Simulation summary

| crystal | space group | case | method | remark | result | lab value |
|---|---|---|---|---|---|---|
| ZrAgZn₂ | #225 | - | PET-OMat-S (machine-learned potential) | - | mean atomic volume 17 Å³/atom | - |
| AgCd₂AlTe₄ | #121 | at 1.5 GPa | TASK | - | theoretical band-gap energy 2.3 eV | - |
| RbTlS₅ | #8 | - | WC | - | theoretical band-gap energy 1.3 eV | - |
| CeAg2Ga | Fm-3m | - | PBEsol+D3 | without LO-TO splitting | highest phonon wavenumber at q = 0 (without LO–TO splitting) 147 cm⁻¹ | - |
| NbVBr6 | I4/mmm | - | PBEsol | - | crystal density 3.955 g/cm³; mean nearest-neighbour (NN) spacing 2.532 angstrom; unit cell dimension a 7.186 angstrom; length of lattice vector c 10.13 angstrom; mean distance d_avg of the 2 nearest atoms from the Br site 2.538 angstrom | - |
| Ca₃Sc₂O₆ | #139 | at 6 GPa | r²SCAN | - | mean atomic volume 13 Å³/atom | - |
| Pb6S3Se2Te | C2/m | - | PET-MAD-S 1.6 (machine-learned potential) | - | Voigt–Reuss–Hill shear modulus 20.97 GPa; aggregate Young's modulus Y (VRH) 53.21 GPa; Poisson's ratio (Voigt–Reuss–Hill average) 0.269; polycrystalline P-wave velocity 2.933 km s⁻¹; aggregate shear-wave velocity VS 1.649 km s⁻¹; Debye temperature from elastic wave velocities 177.5 K | - |
| LaZnPO | #166 | -4.5% uniaxial strain along [11-20], other dimensions held | MACE-MPA-0 (machine-learned potential) | - | strain energy per atom 20.86 meV per atom; uniaxial tensile stress (negative in compression) -8.308 GPa | - |
| KLu₂NbO₆ | #146 | - | HSE06 | - | K0 125 GPa | - |
| NiSnO₂ | #194 | - | HSE06 | not the ground state | K0 147 GPa | - |
| BiSbO₄ | #8 | - | MACE-MPA-0 (machine-learned potential) | without LO-TO splitting | highest phonon wavenumber at q = 0 (without LO–TO splitting) 699 cm⁻¹ | BiSbO4 (C2/c): highest zone-centre phonon = 783 cm⁻¹ (powder, Raman) |
| Hf₂SnS₆ | #12 | - | r²SCAN+rVV10 | - | formation energy -1.4 eV/atom | - |
| LaScGa₂ | #123 | -1% uniaxial strain along [001] | LDA | - | mean atomic volume 21 Å³/atom | - |
| TiPtSi | #216 | +3% biaxial strain in the (110) plane, other dimensions held | r²SCAN | - | strain energy per atom 35.82 meV per atom; average in-plane normal stress (+ tensile, − compressive) 10.81 GPa | - |
| GaAs | P42/mnm | +2.4% biaxial strain in the (001) plane | HSE06 | - | relative change in the (001) interplanar spacing -1.137 % | - |
| AgGaSTe | I212121 | - | r²SCAN+SOC | - | conduction-band effective mass 0.13 m_0 | - |
| Sc8In | I4/mmm | - | LDA | - | near-Fermi-level density of states (DOS, window half-width ≈ 0.2 eV) 1.840 states/eV per atom | - |
| Cd2HgZnS4 | R3m | +2% uniaxial strain along [1-100] | Stillinger-Weber (force field) | without LO-TO splitting | highest phonon wavenumber at q = 0 (without LO–TO splitting) 439 cm⁻¹ | - |
| NbMo₄Pt₂Rh | #115 | - | PBEsol | - | mean atomic volume 15 Å³/atom | - |
| SrClI | #129 | - | LDA | - | formation energy -2.5 eV/atom | - |
| Hf2TiSe4Te2 | P3m1 | +2.25% shear strain between [11-20] and [0001] | HSE06+D3(BJ) | - | near-Fermi-level density of states (DOS, window half-width ≈ 0.2 eV) 0.164 states/eV per atom; strain energy per atom 0.802 meV per atom; shear stress τ 0.479 GPa | - |
| CuAgBi | #186 | on the lattice of CuInBi | HSE06 | - | theoretical band-gap energy 0.0 eV | - |
| Mg₄IrCu | #97 | at 5 GPa | PBEsol | - | lowest ω_opt(Γ) (< 0 if imaginary) 117.1 cm⁻¹ | - |
| Zn₂GaPN₄ | #82 | +3% biaxial strain in the (001) plane, other dimensions held | PBEsol | - | theoretical band-gap energy 2.0 eV | - |